Benchmark for SmAg2Ge2 (I4/mmm)

Lattice constant a
- calculated, DFT (PBEsol): 4.283 Å
- expt.: 4.226 Å (powder X-ray diffraction of crushed crystals)
- expt.: 4.231 Å (single crystal, 295 K, single-crystal X-ray diffraction)

Lattice constant c
- calculated, DFT (PBEsol): 10.81 Å
- expt.: 11.055 Å (single crystal, 295 K, single-crystal X-ray diffraction)
- expt.: 11.045 Å (powder X-ray diffraction of crushed crystals)